Computed values

formula; symmetry; case; observed; method; theoretical energy band gap [eV]
Sc₃InN₄; Fmmm; -; -; r²SCAN; 1.11
GeSi₃O₈; C2; -; -; GGA-PBE; 4.85
cinnabar mercury telluride; -; biaxial ε_∥ = -2%, (0001) plane; unstrained HgTe (zincblende, F-43m): band gap = 0.0 eV (298 K, zero-gap, direct); HSE06@PBE; 1.01
CoNiBr4; -; sheet; -; vdW-DF-cx; 0.00
In2GaSb3; Cc; -; -; GGA-PBE; 0.00
NaBeSb; P6₃/mmc; biaxial ε_∥ = -0.8%, (0001) plane; -; GW (G0W0@PBE); 1.40
akimotoite (MgSiO3); R-3; +1.5% biaxial strain in the (0001) plane; unstrained MgSiO3 (enstatite, Pbca): band gap = 8.8 eV (300 K, normal-incidence specular reflectance); r²SCAN; 6.67
InGa₃O₆; Cm; biaxial ε_∥ = +4.5%, (001) plane; (In0.25Ga0.75)2O3 (alloy): band gap = 4.55 eV (film); HSE06@PBE; 2.58
Sc₂AlN₃; Immm; biaxial ε_∥ = -1.5%, (001) plane; -; r²SCAN+rVV10; 0.74
PbSnI₄; -; sheet; -; HSE06@PBE; 2.76
GaNbO₄ (gallium niobate); C2/m; -; -; GGA-PBEsol; 3.58
LiC; Immm; biaxial ε_∥ = +4.5%, (001) plane; -; GW (G0W0@PBE); 5.82
Ba₂TiSnO₆; P4/mmm; -; -; GGA-PBE; 1.65
Co₂GeSi; P2₁; uniaxial strain ε = +1.2% along [001]; -; optB88-vdW; 0.00
SiGe₅N₈; Cc; biaxial ε_∥ = -0.8%, (001) plane; -; HSE06; 4.41
L12 Fe3Pt; Pm-3m; -; -; WC; 0.00
HfZr₂SnO₈; Pmm2; -; -; HSE06; 3.90
anatase hafnium oxide; -; -; HfO2 (monoclinic, P21/c): band gap = 5.7 eV; PBE0; 6.80
Ba₂YNbO₆ (BYNO); Fm3̄m; -; band gap = 3.8 eV (powder, diffuse reflectance); GGA-PBE; 3.02
HfZrH₄; Fd3̄m; -; -; GGA-PBE; 0.00
Si₂GeN₄; P2₁/m; [100]–[010] shear strain: +3.6%; -; HSE06@PBE; 4.95
AgSb₂; P2₁/c; -; -; PBE+D4; 0.29
CdBa₂Ca₂Pd₃O₈; P4/mmm; -; -; revPBE; 0.00
Hf₂ZrSSe₅; P3m1; biaxially strained by +1.6% in the (0001) plane, cell otherwise fixed; -; HSE06; 1.10